Computed values

| Compound | Symmetry | Case | experiment | Method | Remark | Magnetic moment [μ_B/atom] |
|---|---|---|---|---|---|---|
| Suzuki-type CoLi6Cl8 | - | under biaxial strain of -0.8% in the (111) plane | - | r²SCAN | - | 0.20 |
| barium manganese arsenide | I4/mmm | 20 GPa | - | GGA-PBEsol | - | 0.59 |
| WV3Li2O8 | C2/c | - | - | r²SCAN | - | 0.07 |
| CoRh | P3m1 | under biaxial strain of -1.2% in the (0001) plane | - | GGA-PBE | - | 0.87 |
| Fe3NiN | Pm-3m | - | saturation moment per atom = 1.43 μB (powder) | r²SCAN | - | 1.72 |
| MnCuSrF7 | C2 | - | - | PBE+U | - | 0.30 |
| Ni3Zn3FeGe | P4mm | at the lattice parameters of FeCo3Ni3Ge | - | GGA-PBEsol | - | 0.32 |
| Co12Mo2NbTa | P-6m2 | under biaxial strain of -0.5% in the (0001) plane | - | GGA-PBE | - | 0.24 |
| Fe2PtPd | Cmmm | at 2 GPa | - | r²SCAN | - | 1.73 |
| Co3Rh3Ti2 | P-4m2 | - | - | GGA-PBE | doubtful | 0.20 |
| VTa2O6 | P42/mnm | ferromagnetic (001) planes stacked antiferromagnetically | - | LDA (VWN) | - | 0.00 |
| Li2MnCoAs2 | P-4m2 | -0.8% uniaxial strain along [100] | - | GGA-PBE | doubtful | 0.27 |
| SnCdCu2O4 | P-3m1 | under biaxial strain of +2.4% in the (0001) plane | - | GGA-PBEsol | doubtful | 0.08 |
| Ga3PtRh2V3 | P-62m | - | - | GGA-PBE | - | 0.00 |
| Co3LiO6 | C2/m | - | - | vdW-DF-C09 | - | 0.20 |
| MnTiO4 | Cmmm | - | - | rVV10 | - | 0.50 |
| Cu2AuTi | P4/mmm | under biaxial strain of -2% in the (001) plane | - | GGA-PBEsol | - | 0.14 |
| Ge2VBiS5 | P3m1 | - | - | LDA+U | - | 0.22 |
| zircon gadolinium vanadate | - | under biaxial strain of -1% in the (110) plane | - | GGA-PBE | - | 1.17 |
| FeNi3 | R-3m | 12 GPa | FeNi3 (Cu3Au type, Pm-3m) at ambient pressure: saturation moment per atom = 1.2 μB (0 K, ordered state) | GGA-PBEsol | - | 1.02 |
| LuV | R-3m | - | - | LDA | not the ground state | 0.00 |
| MnFe2O5 | Cmcm | - | - | PBE+U | - | 1.62 |
| VCrCN | Pm | at the lattice parameters of CrHfCN | - | GGA-PBEsol | doubtful | 0.14 |
| VSSe | - | freestanding sheet, at the lattice parameters of MoSSe | - | HSE03 | - | 0.33 |
| Pb3MnV2O9 | Cmcm | - | - | r²SCAN | - | 0.33 |
| CuZrMoO6 | P42nm | - | - | GGA-PBEsol | - | 0.11 |
| CoTi5Sb2 | I4/mcm | - | - | GGA-PBE | - | 0.00 |
| Pt5La3EuAs8 | Amm2 | - | - | PBE+U | - | 0.41 |
| manganese selenide | R-3m | under biaxial strain of -1% in the (11-20) plane | - | HSEsol | - | 0.00 |
| Ni2CoFe | Pmm2 | - | - | r²SCAN | - | 1.52 |
| Co4NiAl5 | P4/m | - | - | GGA-PBEsol | - | 0.00 |
| Fe2Pt3PdNi2 | Pmm2 | -2.4% uniaxial strain along [001] | - | GGA-PBEsol | - | 1.13 |